Calculated properties

compound, space group, experiment, functional, PBEsol volume at 300 K including vibrational effects [Å3/atom]
ErTaO₄, No. 13, volume = 12.17 Å³/atom (diffraction), "PBEsol, at 300 K with vibrations", 11.96
LaOsSi₃, No. 107, -, "PBEsol, at 300 K with vibrations", 18.10
Sc₄Ru₇Ge₆, No. 229, -, "PBEsol, at 300 K with vibrations", 15.54
Zr₅Si₃C, No. 193, -, "PBEsol, at 300 K with vibrations", 16.97
HoSb, Fm-3m, volume = 28.79 Å³/atom (diffraction), "PBEsol, at 300 K with vibrations", 28.32
YBe2Al2, I4/mmm, -, "PBEsol, at 300 K with vibrations", 15.62
CuSi2P2, I41/amd, -, "PBEsol, at 300 K with vibrations", 18.03
CaTl₃, No. 221, volume = 27.54 Å³/atom (diffraction), "PBEsol, at 300 K with vibrations", 27.81
Ga₃Si₅P₂, No. 25, -, "PBEsol, at 300 K with vibrations", 20.52
TbPO4, I41/amd, volume = 12.19 Å³/atom (diffraction), "PBEsol, at 300 K with vibrations", 12.11
Ba₂Bi₃, No. 71, "volume = 38.43 Å³/atom (293 K, diffraction)", "PBEsol, at 300 K with vibrations", 38.18
xenotime YPO₄, No. 141, volume = 11.94 Å³/atom (diffraction), "PBEsol, at 300 K with vibrations", 11.97
MoGaB, No. 141, -, "PBEsol, at 300 K with vibrations", 11.59
Pd₃TlH, No. 221, -, "PBEsol, at 300 K with vibrations", 13.62
HoPd2Ge2, I4/mmm, volume = 17.78 Å³/atom (diffraction), "PBEsol, at 300 K with vibrations", 17.88
HgPb₅Bi₂, No. 139, -, "PBEsol, at 300 K with vibrations", 30.29
LiRh₂Sb, No. 225, -, "PBEsol, at 300 K with vibrations", 14.38
Zr₃Nb₂Ge₃B, No. 193, -, "PBEsol, at 300 K with vibrations", 16.51
Mg₂Zn₃Si₄As₉, No. 5, -, "PBEsol, at 300 K with vibrations", 22.38
Nb₃SnH, No. 40, -, "PBEsol, at 300 K with vibrations", 15.21
Ba2Au3Ge5, Ibam, -, "PBEsol, at 300 K with vibrations", 22.41
Sr3Mg3CuHg2, P-62m, -, "PBEsol, at 300 K with vibrations", 27.82
MoBeB, No. 109, -, "PBEsol, at 300 K with vibrations", 9.28
Pr₂MgAu₅Zn₂, No. 166, -, "PBEsol, at 300 K with vibrations", 20.50